PtZn2Cu4 (R3m) by PET-OMat-S (machine-learned potential) → lowest optical-branch frequency at the BZ center (negative for an imaginary mode) 33.81 cm-1
Rb2Sc2Sb2S (I4/mmm) by r2SCAN → DOS near EF (about ±0.2 eV) 0.202 states/eV per atom
HfCo6Sn (P4/mmm) by PET-OMat-S (machine-learned potential) → bulk modulus K 149 GPa
Hf2AlC (P6_3/mmc), at the lattice parameters of Ta2AlC by PET-MAD-S 1.6 (machine-learned potential) → elastic modulus C44 145.0 GPa, polycrystalline Poisson's ratio ν (Hill average) 0.243, polycrystalline longitudinal sound velocity 5.865 km s⁻¹, polycrystalline shear wave velocity 3.419 km s⁻¹, Debye temperature derived from elastic moduli 465.4 K
AgInSn (F-43m) by LDA → average volume per atom 23 A^3/atom
MgMoF6 (Fm-3m) by SCAN → DOS near EF (about ±0.2 eV) 0.863 states/eV per atom, spin polarization near EF 100 %, max. atomic spin moment ms 1.727 μ_B
ScTaNi4Ga2 (P-6m2) by MACE-MPA-0 (machine-learned potential) → average volume per atom 14 A^3/atom
CaCN2 (I-42d) by PET-OMAD-S (machine-learned potential) → average volume per atom 19 A^3/atom; vs experiment: CaCN2 (R-3m): volume 14.54 Å³/atom (diffraction)
BaAu3Cu2 (P6/mmm) by r2SCAN → elastic modulus C33 152.7 GPa, elastic modulus C44 34.41 GPa, polycrystalline Poisson's ratio ν (Hill average) 0.385, polycrystalline longitudinal sound velocity 3.174 km s⁻¹, polycrystalline shear wave velocity 1.372 km s⁻¹, Debye temperature derived from elastic moduli 170.1 K
CaGdSeS (P4mm) by r2SCAN (remark: not the ground state) → ΔEf -2.2 eV per atom
Cd2La3YO8 (Amm2) by r2SCAN → average volume per atom 16 A^3/atom
Ta4NbV3Fe4 (P2/m) by PET-OMat-S (machine-learned potential) (remark: without LO-TO splitting) → top zone-centre optical mode 367 cm-1
C4H4N6S2 (C2/c) by r²SCAN+rVV10 → theoretical energy band gap 3.7 eV
GaIn3P2Sb2 (Amm2) by HSE06 (remark: doubtful: it includes the strain energy of another functional's geometry) → ΔEf -0.2 eV per atom
Hg5Se4Te (R3m) by Stillinger-Weber (force field) → elastic modulus C44 15.93 GPa, polycrystalline Poisson's ratio ν (Hill average) 0.343, polycrystalline longitudinal sound velocity 2.945 km s⁻¹, polycrystalline shear wave velocity 1.440 km s⁻¹, Debye temperature derived from elastic moduli 156.4 K
Pt4S (P-421c) by PET-OMat-S (machine-learned potential) → ΔEf 0.1 eV per atom